DFT results

According to MACE-MPA-0 (machine-learned potential), the (100) surface of rutile VO2 (P42/mnm) (11.3 Å film) has a surface energy of 0.77 J/m2. Experiment gives GeO2 (phase not stated) a formation enthalpy of -538 kJ/mol (298 K). According to DFT-PBE, alpha-cristobalite GeO₂ (remark: doubtful: it includes the strain energy of another functional's geometry) has a formation energy of -1.59 eV/atom. At the DFT-PBEsol level, the (11-20) surface of ordered In₀.₅Ga₀.₅P₀.₅Sb₀.₅ (R3m, #160) (4.2 Å film) shows a mean distance to the nearest neighbour of 2.445 Å, a distance between the film's outermost nuclei of 3.203 Å and a shortest distance between two atoms of 2.294 Å. At the DFT-PBE level, the (110) surface of HfZrN2 (P4/mmm) (6.8 Å film) shows a work function of 2.30 eV. At the HSE06@PBE level, the (110) surface of HP3-SiS₂ (12.0 Å film) shows an electron affinity of 3.94 eV. Experiment gives ZnIn2Te4 (defect chalcopyrite, I-4) a density of 5.83 g/cm³. According to DFT-r2SCAN, ZnIn₂Te₄ (I-42m, #121) has a density of 5.541 g/cm³, a mean distance to the nearest neighbour of 2.712 Å, a lattice constant a of 6.243 Å, a lattice constant c of 12.39 Å and a mean distance from Te to its 3 nearest neighbours of 2.768 Å. According to DFT-HSE06, the (11-20) surface of ordered In₀.₅Ga₀.₅P₀.₅As₀.₅ (R3m, #160) (6.2 Å film) has an ionization potential of 5.49 eV. At the DFT-PBE level, the (11-20) surface of AgCd (P-6m2, #187) (10.5 Å film) (remark: doubtful) shows a density of states within about 0.2 eV of the Fermi level of 0.340 states/eV per atom. According to HSE06@PBE, a nanosheet of BiSbS₃ (C2/m, #12) (2 layers) has an ionization potential of 6.17 eV. As measured, CdSnO3 (Pnma) has a band gap of 3.0 eV (powder). According to HSE06@PBE, CdSnO₃ (C2/m, #12) has a calculated band gap of 2.27 eV. At the DFT-PBE level, Sn substituting for Sc in thortveitite (Sc2Si2O7) (C2/m) (1 in 10) shows a calculated widest gap near the Fermi level of 2.290 eV and a calculated gap between filled and empty levels of 0.305 eV. According to DFT-PBEsol, the (100) surface of CrCS (Pmn2₁, #31) (4.3 Å film) (remark: doubtful) has an ionization potential of 5.13 eV. At the DFT-PBE level, the neutral vacancy in body-centered cubic Ta (32-atom cell) shows a mean outward shift of the defect site's first shell of neighbours of -0.153 Å and a largest shift of a host atom of 0.153 Å. According to DFT-PBE, the (010) surface of PtNiSi₂ (Pmc2₁, #26) (17.6 Å film) has a work function of 4.70 eV. According to DFT-r2SCAN, ordered Si₀.₅Ge₀.₅ (P-6m2, #187) (under +0.8% of biaxial strain in the (0001) plane) has a lattice constant a of 3.938 Å and a lattice constant c of 6.442 Å. At the MACE-MPA-0 (machine-learned potential) level, FeCoB2 (I-4m2) (remark: without LO-TO splitting) shows a highest zone-center phonon of 739 cm-1. At the DFT-PBE level, the (11-20) surface of LiBC (P63/mmc) (6.9 Å film) shows an electron affinity of 3.39 eV. At the WC level, the (010) surface of TiNbSiGe (Cm, #8) (5.4 Å film) shows a work function of 4.30 eV. According to DFT-PBE, ordered Ga₀.₅Al₀.₅N (P3m1, #156) has a lattice constant a of 3.171 Å and a lattice constant c of 5.142 Å. At the DFT-PBE level, ordered AlTa₀.₂₅Nb₀.₇₅O₄ (Immm, #71) (remark: doubtful: it includes the strain energy of another functional's geometry) shows a formation energy of -2.77 eV/atom. According to DFT-PBE, Ca₈Bi₃SbO₂ (Amm2, #38) has an electron effective mass of 0.22 m_e. According to PBE+D3(BJ), neutral interstitial H in ordered MoS₁.₂₅Se₀.₇₅ (Pm, #6) (24-atom cell, from the pure elements) has a formation energy of 1.23 eV. According to PBEsol+D3(BJ), a (110) film of SiO2 (about 12 Å thick, with S for the outermost O) has an electron affinity of 3.97 eV. According to DFT-PBE, the (11-20) surface of wurtzite ZnO (P6₃mc, #186) (4.9 Å film) has a surface energy of 0.92 J/m2.